Compound, Symmetry, Case, Theory, Remark, Result, experiment
Be1 Se1 Te3 Zn3, Cm, -, SevenNet-l3i5 (machine-learned potential), without LO-TO splitting, maximum zone-center phonon frequency (no LO-TO splitting) 413 cm^-1, -
Zr2SeS, Imma, -, HSE06 hybrid DFT, doubtful: it includes the strain energy of another functional's geometry, excess enthalpy over a mechanical mixture of P4/nmm ZrS and P4/nmm ZrSe 20.48 meV atom⁻¹, -
P1 Pd1 Sc1, P31m, "gold substituting for palladium (Au_Pd), 1/9 substitution", DFT-LDA, "doubtful: the average over energy may be far from the value at the Fermi level itself, and can even change the other way", N(E) within ~0.4 eV of EF 0.236 states/eV per atom, -
cubic BaNbO₃, -, -, DFT (PBEsol), -, N(E) within ~0.4 eV of EF 0.245 states/eV per atom, -
Fe4 Hf5 Pd1 (101) surface, P4/mmm, 6.0-Å-thick slab, DFT (PBEsol), -, specific surface energy 2.7 J/m², -
O3 V1 Zn1, P1̄, -, vdW-DF-C09, doubtful: the gap is so narrow that the bands may be inverted, electron effective mass m* 5.00 m_e, -
Co4 Hf3 Si6 Zr3, Amm2, -, HSE06 hybrid DFT, -, N(E) within ~0.4 eV of EF 0.475 states/eV per atom, -
Ir4 La2 Mg1 Si3, C222, "gold substituting for iridium (Au_Ir) (site 2 of 3), 1/12 substitution", SG4, doubtful: it includes the strain energy of another functional's geometry, energy of substitution 1.5 eV, -
CmAs, -, "slab cut parallel to the (001) plane, approximately 12 Å thick", HSE06 hybrid DFT, -, E_vac − EF 3.9 eV, -
RbBrF2, R-3m, -, HSE06 hybrid DFT, -, calculated smallest direct gap 4.698 eV, -
Cd1 Se2 Te2 Zn3 (112̄0) surface, R3m, 10.5-Å-thick slab, HISS, doubtful: it includes the strain energy of another functional's geometry, specific surface energy 0.3 J/m², -
CaWO4, C2/c, "neutral W vacancy, 24-atom cell, from the pure elements", r2SCAN meta-GGA, -, defect formation enthalpy ΔHf 13.6 eV, -
Bi3 P1 S3, P2₁/m, -, DFT (PBEsol), -, V/N 26 Å3/atom, -
Bi4 Ge1 Te7, P3̄m1, "selenium substituting for tellurium (Se_Te) (site 3 of 4), Se doping level: 14.3%", TASK, -, calculated largest gap near EF 1.062 eV; calculated highest occupied to lowest unoccupied eigenvalue gap 1.062 eV, "undoped Bi4 Ge1 Te7 (layered, alternating Bi2Te3 quintuple and GeBi2Te4 septuple layers, PbBi4Te7 type, P-3m1): band gap = 0.17 eV (single crystal, 23 K, ARPES)"
TaNb3O8, Immm, "(001) surface, 3.5 Å film", MACE-MPA-0 (machine-learned potential), -, specific surface energy 1.2 J/m², -
Cr1 Ti1 V2, P4/mmm, "neutral chromium antisite on the titanium site (Cr_Ti), supercell of 32 atoms", HSE06 hybrid DFT, -, N(E) within ~0.4 eV of EF 1.000 states/eV per atom, -
Ga6Al2NP7, Pm, -, r²SCAN+D4, -, calculated largest gap near EF 1.102 eV; calculated highest occupied to lowest unoccupied eigenvalue gap 1.102 eV, -
Li5CuO4, C2/m, "neutral Cu vacancy, 40-atom cell, from the pure elements", SevenNet-0 (machine-learned potential), -, defect formation enthalpy ΔHf 4.5 eV, -
B1 In1 N2 (110) surface, I4̄2d, 9.5-Å-thick slab, HSE06 hybrid DFT, -, EA 3.6 eV, -
Janus SnSSe, P3m1, "neutral tin antisite on the selenium site (Sn_Se), supercell of 27 atoms", rev-vdW-DF2, -, mean radial displacement of the defect's first coordination shell (positive outward) 0.028 angstrom; maximum host-atom displacement Δr_max 0.568 angstrom, -
rhombohedral gallium fluoride (101̄0) surface, -, 7.2-Å-thick slab, HISS, -, ionization potential (IP) 12.3 eV, -
MgYAlGe2, P3m1, "(11-20) surface, 6.4 Å film", MVS, -, EA 4.3 eV, -
O6 Pb2 Ru1 Sr1 (001) surface, P2₁/c, 4.1-Å-thick slab, vdW-DF-cx, doubtful: it includes the strain energy of another functional's geometry, specific surface energy 0.9 J/m², -
La2 Rh1 Se1 (112̄0) surface, R3̄m, 8.2-Å-thick slab, r2SCAN meta-GGA, -, E_vac − EF 2.9 eV, -